Simulation summary

- cubic P3Sc4Se (Pm-3m): PET-OMAD-S (machine-learned potential) Hill-averaged shear modulus G_H 62.61 GPa, VRH-averaged elastic modulus E 153.3 GPa, C11 237.7 GPa, C12 20.25 GPa, C44 42.53 GPa, ν_VRH 0.224
- tetragonal CGe (P42/mnm): DFT-r2SCAN orientationally averaged electronic relative permittivity ε_r,∞ 7.405, n_∞ (orientational average) 2.721, double refraction (n_e − n_o) -0.079
- tetragonal Al3Ru4Ti (I4/mmm): MACE-MPA-0 (machine-learned potential) C44 106.1 GPa, ν_VRH 0.253, aggregate compressional wave velocity V_P 6.669 km/s, transverse wave speed c_T in a polycrystalline solid 3.834 km/s, elastic Debye temperature θ_D 527.0 K
- hexagonal Mg3Si2Y3Zn (P-62m): WC N(E) within ~0.2 eV of E_F 0.511 states/eV per atom
- tetragonal As2Hf (P4/nmm): DFT-HSE06 K_0 125 GPa
- tetragonal Se2Si (I-42d), on the lattice of SiS2: GLLB-SC theoretical direct gap E_g,dir 2.938 eV
- rhombohedral In3O6Sc (R-3): DFT-r2SCAN (remark: without LO-TO splitting) highest Γ-point phonon frequency 672 1/cm
- cubic CoGaRe2 (F-43m): SevenNet-l3i5 (machine-learned potential) average volume per atom 14.0 Å³/atom
- hexagonal ScTe (P63/mmc), at 3 GPa: DFT (LDA) N(E) within ~0.2 eV of E_F 0.493 states/eV per atom
- WRu (Pm-3m): DFT-HSE06 N(E) within ~0.2 eV of E_F 0.786 states/eV per atom, spin polarisation near the Fermi level 38.29 %, maximum site-projected spin moment 0.876 μ_B
- NaCl-type SSr, +1.6% uniaxial strain along [111]: mBEEF total energy per atom referenced to zero strain 1.412 meV/atom, uniaxial tensile stress (negative in compression) 1.178 GPa
- monoclinic ordered PbCdS1.5Te0.5 (Cm), +0.8% uniaxial strain along [010]: PET-MAD-S 1.6 (machine-learned potential) lowest zone-center optical phonon frequency (negative if imaginary) 31.93 1/cm
- rhombohedral Ge2In3Sb3Sn (R3): PBEsol+D3(BJ) N(E) within ~0.4 eV of E_F 0.363 states/eV per atom, energy relative to the composition-weighted average of InSnSb and InGeSb in their P3m1 forms 6.760 meV/atom
- ZnSnBi2 (I-42d): DFT (LDA) K_0 44 GPa
- rock salt GaN, +1% uniaxial strain along [001]: DFT-HSE06 theoretical direct gap E_g,dir 3.970 eV; vs measured: unstrained GaN (wurtzite, P63mc): band gap = 3.39 eV (298 K)
- tetragonal Bi3ClO4 (P4/mmm): DFT-PBEsol average volume per atom 17.1 Å³/atom; vs measured: Bi3ClO4 (C2/c): volume = 18.66 Å³/atom (293 K, diffraction)
- beta-cristobalite O2Si (I-42d), +3% biaxial strain in the (110) plane: GW (G0W0@PBE) theoretical direct gap E_g,dir 8.668 eV; vs measured: unstrained O2Si (P42/mnm): optical gap = 8.75 eV (single crystal, 290 K, optical absorption threshold)
- W3IrPt2 (P4/mmm): DFT-r2SCAN polarization-averaged intraband plasma energy 5.703 eV, basal-plane Drude plasma energy ħω_p 6.418 eV, Drude ħω_p (c-axis component) 3.897 eV, ρ_0λ averaged over transport directions 9.098 10⁻¹⁶ Ω m², in-plane ρλ product 7.386 10⁻¹⁶ Ω m², ρ × λ parallel to the c axis 16.96 10⁻¹⁶ Ω m²
- triclinic As4OS3 (P1): DFT (LDA) (remark: doubtful: it includes the strain energy of another functional's geometry) energy relative to the composition-weighted average of AsS and AsO in their C2/m forms 3.823 meV/atom
- rhombohedral Se3Y2 (R-3c): AM05 theoretical direct gap E_g,dir 2.112 eV
- Y3RuZn2 (P4/mmm): BEEF-vdW C33 94.45 GPa, C44 40.15 GPa, ν_VRH 0.291, aggregate compressional wave velocity V_P 4.363 km/s, transverse wave speed c_T in a polycrystalline solid 2.367 km/s, elastic Debye temperature θ_D 280.6 K
- trigonal Cu3Ge2Ir4 (P-3m1): MACE-MPA-0 (machine-learned potential) lowest zone-center optical phonon frequency (negative if imaginary) 68.75 1/cm
- trigonal H2SSeY2 (P-3m1): DFT-r2SCAN ε(0) 15.2
- tetragonal ordered Cs0.5Rb0.5LiSe (P4mm): PET-OMat-S (machine-learned potential) K_0 18 GPa